| Compound | Space group | System | Method | Result | experimental value |
|---|---|---|---|---|---|
| Al4CuNi | C2/m | - | PET-OMat-S (machine-learned potential) | cell volume per atom 13.9 Å³ per atom | - |
| MgSn5Se6 | C2/m | +3.6% shear strain between [100] and [010] | MACE-MPA-0 (machine-learned potential) | strain energy E_s 2.050 meV atom⁻¹; shear stress 0.676 GPa | - |
| In3Ru | P42/mnm | -0.5% strain applied along the [100] axis | HSE06 | theoretical min. direct gap 1.102 eV; strain energy E_s 0.306 meV atom⁻¹; axial stress under uniaxial loading (tensile positive) -0.656 GPa | - |
| AgCaSb | P-6m2 | - | r2SCAN | cell volume per atom 26.0 Å³ per atom | AgCaSb (Pnma): volume = 24.75 Å³/atom (diffraction) |
| FeRuBi2O6 | C2/m | - | PBEsol | cell volume per atom 12.1 Å³ per atom | - |
| Mo2WRu4Co | C2/m | - | r2SCAN | mean density of states in a window of roughly ±0.2 eV centred on E_F 0.828 states/eV per atom | - |
| ditantalum pentoxide (Ta2O5) | Pbam | under uniaxial strain of +2% in the [100] direction, other dimensions fixed | mBJ | electron effective mass 0.83 m_0 | - |
| CuCo | P-3m1 | at a pressure of 15 GPa | MVS | net magnetic moment μ 0.87 μB per atom | - |
| BiTeF | P3m1 | - | r²SCANh | theoretical band gap E_g 1.73 eV | - |
| TiSn2SSe5 | P3m1 | - | CAM-B3LYP | theoretical min. direct gap 3.806 eV | - |
| Zn2Co2CuO5 | Amm2 | - | PBEsol | cell volume per atom 9.9 Å³ per atom | - |
| MoYN3 | Ama2 | - | LDA | formation energy per atom -1.22 eV/atom | - |